DFT results

CHGNet 0.3.0 (machine-learned potential) predicts that α-WC (+2.25% isotropic strain within the (10-10) plane) has a volume per atom of 10.9 Å3/atom. Measurements on unstrained WC (P-6m2) find a volume of 10.38 Å³/atom (300 K, diffraction). PBEsol predicts that cristobalite-type BPO4 [I-4] (-1.5% biaxial strain in the (100) plane) has a volume per atom of 10.3 Å3/atom. Experimentally, unstrained BPO4 (I-4) has a volume of 10.38 Å³/atom (diffraction). LDA gives Ta3Ru2Al [P4/mmm] an electronic density of states near the Fermi level (within about 0.2 eV) of 0.704 states/eV per atom. BLYP predicts that IrCu [P-6m2] has a resistivity–mean free path product in the basal plane of 5.642 10⁻¹⁶ Ω m² and a bulk resistivity × MFP, c direction of 8.813 10⁻¹⁶ Ω m². MS2 gives ordered InP0.75As0.25 [P-43m] a volume per atom of 26.4 Å3/atom. LDA predicts that antifluorite Na2Se [Fm-3m] has a C44 of 16.80 GPa, a polycrystalline Poisson's ratio ν (Hill average) of 0.258, an isotropic aggregate V_P of 4.251 km/s, a transverse sound velocity v_t of the polycrystalline aggregate of 2.427 km/s and a Debye temperature from elastic wave velocities of 276.3 K. r2SCAN predicts that Pt2CuAl [P3m1] (cell parameters taken from Ag2CuAl) has an electronic density of states near the Fermi level (within about 0.2 eV) of 0.375 states/eV per atom, a mean carrier speed at the Fermi energy of 6.189 10⁵ m/s, a Drude plasma energy ħω_p averaged over directions of 5.436 eV, a Drude ħω_p (ab-plane component) of 6.274 eV, a c-axis Drude plasma frequency of 3.149 eV and a ρ × λ (directional average) of 13.54 10⁻¹⁶ Ω m². PBEsol predicts that Al3SbAs2 [I-4m2] has a transverse sound velocity v_t of the polycrystalline aggregate of 2.989 km/s and a Debye temperature from elastic wave velocities of 338.9 K.